First-principles data

HSE06 gives CaSnO3 (space group R-3) a cell length a of 5.492 Å, a length of lattice vector c of 15.33 Å, a D_calc of 5.145 g/cm^3, a nearest-neighbor distance averaged over all atoms of 2.098 Å, a minimum first-shell distance around Ca of 2.290 Å and a distance from calcium to the furthest atom in its first coordination sphere of 2.466 Å. Experiment gives it a = 5.487, c = 15.287 Å (diffraction). Experiment gives CaSnO3 (perovskite type, Pnma) a density of 5.572 g/cm³ (X-ray cell volume).